First-principles data

| Crystal | Symmetry | Case | Functional | Remark | Result | lab value |
|---|---|---|---|---|---|---|
| TaSe<sub>2</sub> (tantalum diselenide) | P6<sub>3</sub>/mmc | nanosheet, 4 layers thick | DFT (LDA) | - | electron work function 5.51 eV | TaSe2 (P63/mmc): work function 5.5 eV (film, 4 layers, in-situ ultraviolet photoemission) |
| Pb<sub>2</sub>ZrTiO<sub>6</sub> (PZT 50/50) | Pmm2 | F<sub>O</sub> (next to 2 Ti), substitution level 1/24 | DFT-r2SCAN | doubtful: it includes the strain energy of another functional's geometry | ΔE<sub>sub</sub> 0.13 eV | - |
| RuIr<sub>5</sub> | C2/m | - | DFT (LDA) | - | atomic volume 13.7 Å^3/atom | - |
| (100) PdAg<sub>2</sub> surface | C2/m | 4.6 Å thick | DFT-PBEsol | - | E<sub>surf</sub> 1.22 J/m^2 | - |
| HfTiSi<sub>4</sub> | Amm2 | V<sub>Hf</sub><sup>0</sup>, periodic cell with 30 atoms | DFT-PBE | - | electronic DOS in a window of about ±0.4 eV centered on the Fermi energy 0.260 states/eV per atom | - |
| ZrMo2 | I41/amd | Hf substituting for Zr, under -0.8% of biaxial strain in the (001) plane, 1 in 8 | optB88-vdW | - | electronic DOS in a window of about ±0.4 eV centered on the Fermi energy 0.635 states/eV per atom | - |
| (100) PbSbS<sub>2</sub>Br surface | C2/m | 20.5 Å thick | LAK | - | computed smallest valence-to-conduction band gap at the same k-point 1.086 eV | - |
| OsSbSe | P2<sub>1</sub>/c | - | DFT-PBEsol | - | shortest interatomic distance d<sub>min</sub> 2.446 Å | - |
| (100) In<sub>3</sub>PAsSb surface | Imm2 | 10.9 Å thick | WC | - | EA 4.04 eV | - |
| WCrGe<sub>2</sub>Si<sub>2</sub> | Amm2 | - | MACE-MPA-0 (machine-learned potential) | - | E<sub>f</sub> -0.09 eV/atom | - |
| hexagonal cadmium telluride | - | H<sub>i</sub><sup>0</sup>, periodic cell with 36 atoms | DFT-PBE | - | maximum displacement of a host atom from its unrelaxed position 0.573 Å | - |
| Sc2AlN3 | Cmc21 | (100) surface, 10.6 Å film | PET-OMat-S (machine-learned potential) | - | E<sub>surf</sub> 1.39 J/m^2 | - |
| Mn<sub>2</sub>CoNi | P4/mmm | - | MEAM (force field) | doubtful: it relaxed to a cell whose proportions differ from the given one's by over 8%; without LO-TO splitting | highest phonon wavenumber at q = 0 (without LO–TO splitting) 277 cm^-1 | - |
| SnGe<sub>2</sub>S<sub>6</sub> | C2 | - | DFT-PBE | - | computed band gap E<sub>g</sub> 1.28 eV | - |
| Cd<sub>2</sub>STe | P3m1 | with +3% equibiaxial strain parallel to (0001) in the ordered crystal's frame | DFT-PBEsol | - | cell parameter a 4.477 Å; unit-cell edge length c 6.960 Å | - |
| MnCoAl<sub>2</sub> | P4/mmm | - | DFT-PBEsol | - | atomic volume 11.9 Å^3/atom | - |
| Si<sub>2</sub>GeC | P-4m2 | - | DFT-r2SCAN | - | computed band gap E<sub>g</sub> 0.00 eV | - |
| Al2Cu | P2/m | (001) surface, 6.5 Å film | DFT-PBEsol | - | computed band gap E<sub>g</sub> 0.00 eV | bulk Al2Cu (Al2Cu type, I4/mcm): band gap 0 eV (a metal, no gap) |
| Co<sub>2</sub>GeSi | P2<sub>1</sub> | - | SevenNet-l3i5 (machine-learned potential) | - | atomic volume 11.7 Å^3/atom | - |
| (100) Pd<sub>2</sub>GeSi surface | Pmn2<sub>1</sub> | 5.2 Å thick | DFT-PBE | - | electron work function 4.59 eV | - |
| Mg<sub>2</sub>GeO<sub>4</sub> (magnesium orthogermanate) | Fd-3m | V<sub>Mg</sub><sup>0</sup>, periodic cell with 28 atoms | DFT-r2SCAN | - | average outward displacement of the defect's nearest neighbors 0.117 Å; maximum displacement of a host atom from its unrelaxed position 0.162 Å | - |
| Sc<sub>2</sub>Ge<sub>2</sub>Se<sub>5</sub> | P-3m1 | nanosheet, 2 layers thick | DFT-HSE06 | - | computed smallest valence-to-conduction band gap at the same k-point 1.278 eV | - |
| Mg<sub>2</sub>CdZnO<sub>4</sub> | P3m1 | - | DFT-PBE | - | computed smallest valence-to-conduction band gap at the same k-point 0.804 eV | - |
| Sn2Si3CGe4 | Cm | (010) surface, 3.9 Å film | DFT-PBE | - | average distance from each atom to its closest neighbor 2.228 Å; film thickness (nucleus to nucleus) 3.492 Å; shortest interatomic distance d<sub>min</sub> 1.788 Å | - |